Computed values

Task: estimate the GLLB-SC result for ordered In₀.₅Ga₀.₅P (space group P3m1) (+3% biaxial strain in the (0001) plane, other dimensions held).
Answer: electron effective mass m* 0.17 m_e
As measured, In0.5Ga0.5P (alloy, F-43m) has an electron mass of 0.092 m_e (film, optically detected cyclotron resonance).

Task: estimate the r2SCAN+D3(BJ) result for C6H2B2Cl2Se4 (space group P-1).
Answer: electron effective mass m* 1.21 m_e

Task: estimate the HSEsol result for a sheet of InCl₃ (indium trichloride) (on the lattice of InBr3).
Answer: electron effective mass m* 0.69 m_e

Q: What does rVV10 give for C₈H₁₈N₂Se₄ (space group C2/m)?
A: The electron effective mass m* is 1.42 m_e.

Q: What does HSE06+D3(BJ) give for C2H4N2Se2 (space group P21/c)?
A: The electron effective mass m* is 1.07 m_e.

Q: What does HSE give for MgTlAlTe₄ (magnesium thallium aluminum telluride) (space group I4̄)?
A: The electron effective mass m* is 0.35 m_e.

Task: estimate the HSE result for rhombohedral ScCuO₂ (+1.5% biaxial strain in the (11-20) plane).
Answer: electron effective mass m* 0.71 m_e

Q: What does HISS+SOC give for C4Br4S3 (space group P-1)?
A: The electron effective mass m* is 1.61 m_e.

Task: estimate the HSE06+D3 result for Sn₄GeS₄Se₆ (space group P3m1).
Answer: electron effective mass m* 0.52 m_e

Q: What does GGA-PBEsol give for Mg₃S₂Te (space group P6₃mc)?
A: The electron effective mass m* is 0.24 m_e.

Task: estimate the HSE result for LaAlSiO (space group P6₃mc) (at 5 GPa).
Answer: electron effective mass m* 0.28 m_e

Q: What does r²SCAN give for InGaS₃ (indium gallium sulfide) (space group P6₁) (+2% biaxial strain in the (0001) plane)?
A: The electron effective mass m* is 0.26 m_e.